First-principles data

Q: What does PET-MAD-S 1.6 (machine-learned potential) give for rocksalt GeC (Fm-3m, #225)?
A: The enthalpy of formation is 1.26 eV per atom.

Q: What does PBE give for CdZnSn2O6 (R3, #146)?
A: The effective mass of electrons is 0.17 mₑ.

Q: What does PBE+U give for HgCo5F12 (Cmmm)?
A: The volume is 12.9 Å3/atom.

Task: estimate the GW (G₀W₀@PBE) result for Sc3AlN4 (P-43m) (-1.5% uniaxial strain along [110]).
Answer: theoretical Eg^dir 3.484 eV

Task: estimate the r2SCAN result for Sr2SnS4 (Ama2, #40) (uniaxial strain ∥ [100]: -1%).
Answer: theoretical energy band gap 3.05 eV

Measurements on Si3N4 (P31c) find an optical gap of 5.6 eV (powder, diffuse reflectance edge).
Q: What does PBE0@PBE give for α-Si3N4?
A: The theoretical energy band gap is 6.80 eV.

Task: estimate the PBE result for LaScNb2O8 (I-4, #82) (uniaxial strain ∥ [001]: +1.5%) (remark: doubtful).
Answer: effective mass of electrons 2.11 mₑ

In experiments on unstrained AlCu (C2/m), the volume is 14.03 Å³/atom (diffraction).
Q: What does PBEsol give for AlCu (P4/mmm, #123) (biaxially strained by +1.5% in the (001) plane)?
A: The volume is 13.2 Å3/atom.